First-principles data

crystal & space group & case & theory & result & measured \\
\hline
AgBaK & Cmcm, no. 63 & wavelength: 530, thickness: 10 & PBE, for the best-conducting or the mean polarisation & lowest plasmon excitation energy (polarization-averaged or polarized along the best-conducting direction) 3.85 eV & - \\
AlCl6Cs2K & Fm-3m, no. 225 & - & r²SCAN+rVV10 & average volume per atom 29.2 Å^3/atom & - \\
Br2Cr4Se5 & C2/m, no. 12 & - & r²SCAN+rVV10 & formation energy per atom -0.85 eV/atom & - \\
K7Nb6O21Sb & R-3m, no. 166 & - & DFT (r2SCAN) & formation energy per atom -2.63 eV/atom & - \\
CIn6Sc2Sn & R-3m, no. 166 & - & DFT (r2SCAN) & energy width of the hyperbolic regime 0.00 eV; metric chroma (C*) 1; L* 94; a* (+ red, − green) 0.00; CIE 1976 colour parameter b* 1; smallest principal plasma frequency ħω_p 2.23 eV & - \\
Be4CuSc & P6/mmm, no. 191 & - & DFT (r2SCAN) & net spin moment 0.00 Bohr magnetons per atom & - \\
AgCuS4Sb2 & Pmn2_1, no. 31 & - & r²SCAN+rVV10 & density ρ 5.15 g/cm³; cohesive energy of the solid 3.43 eV/atom & - \\
double perovskite barium indium tantalate & - & - & DFT (r2SCAN) & density ρ 7.73 g/cm³; energy relative to competing phases -71 meV per atom; cohesive energy of the solid 6.13 eV/atom & - \\
BaSrCd4 & Imm2 & - & DFT (r2SCAN) & average volume per atom 30.5 Å^3/atom & - \\
SrAu3Hg2 & P6/mmm & - & DFT (r2SCAN) & formation energy per atom -0.34 eV/atom & - \\
CaIrN & P4/mmm & - & r²SCAN+rVV10 & calculated bandgap energy 0.00 eV & - \\
BrCa3Si & P3m1, no. 156 & - & DFT (r2SCAN) & formation energy per atom -0.76 eV/atom & - \\
ClORb3 & R-3c, no. 167 & - & DFT (r2SCAN) & calculated bandgap energy 1.02 eV & - \\
Cs3Sn2Cl7 & I4/mmm & - & r²SCAN+rVV10 & net spin moment 0.00 Bohr magnetons per atom & - \\
hexagonal K3Bi & P63/mmc & - & r²SCAN+rVV10 & formation energy per atom -0.51 eV/atom & formation enthalpy = -226.5 kJ/mol \\
β-beryllium & - & - & DFT (r2SCAN) & average volume per atom 7.8 Å^3/atom & Be (P63/mmc): volume = 8.11 Å³/atom (diffraction) \\
MgIn2S4 & Imma & - & r²SCAN+rVV10 & conduction-band effective mass 0.17 m_0 & - \\
CN4Na2O & R3m, no. 160 & - & hybrid DFT (HSE06) & calculated bandgap energy 5.11 eV & - \\
BiCdSe2I & C2/m & - & r²SCAN+rVV10 & min. optical phonon freq. (Γ point) 31 cm⁻¹; top of the phonon spectrum at Γ with the LO–TO correction applied 198 cm⁻¹; average polar-mode frequency ⟨ω⟩ 50 cm⁻¹ & - \\
Zn6SnO8 & Fm-3m & - & HSE06 with spin-orbit coupling where it matters & conduction-band effective mass 0.25 m_0 & - \\
iron tetranitride & P-1, no. 2 & - & DFT (r2SCAN) & net spin moment 0.00 Bohr magnetons per atom & - \\
SrZn & Pnma, no. 62 & - & DFT (r2SCAN) & density ρ 4.04 g/cm³; cohesive energy of the solid 1.83 eV/atom & - \\
BHS2 & Cc, no. 9 & - & DFT (r2SCAN) & average volume per atom 13.9 Å^3/atom & - \\
Al5CoTi & P4/mmm, no. 123 & - & DFT-PBEsol & density ρ 3.83 g/cm³; electronic DOS g(E_F) 0.37 per eV per atom & - \\
LiRh4Y & F-43m, no. 216 & - & DFT (r2SCAN) & density ρ 8.52 g/cm³; energy relative to competing phases 20 meV per atom; cohesive energy of the solid 5.01 eV/atom; electronic DOS g(E_F) 1.00 per eV per atom & - \\
Bi2PbS4 & Pnma, no. 62 & - & r²SCAN, averaged at 300 K & mean hole effective mass m_h* 0.52 m_0 & - \\
lithium zinc phosphide & F-43m, no. 216 & - & DFT (r2SCAN) & conduction-band effective mass 0.33 m_0 & - \\
rubidium azide & C2/m, no. 12 & - & r²SCAN+rVV10 & average volume per atom 17.7 Å^3/atom & - \\
KO2Sc & R-3m, no. 166 & - & DFT (r2SCAN) & calculated bandgap energy 4.19 eV & - \\
MgHf & P4/nmm & - & phonons alone in PBEsol, at 300 K & electron mean free path at 300 K 13.2 nm & - \\
Cs8F48SbTa7 & R-3, no. 148 & - & DFT (r2SCAN) & formation energy per atom -3.44 eV/atom & - \\
cotunnite-type lead(II) bromide & - & - & the Wannier-Mott model (on r²SCAN's masses and permittivity) & Wannier exciton Bohr radius a_X 8.0 Å; excitonic binding energy E_B from the Mott–Wannier model 0.159 eV & - \\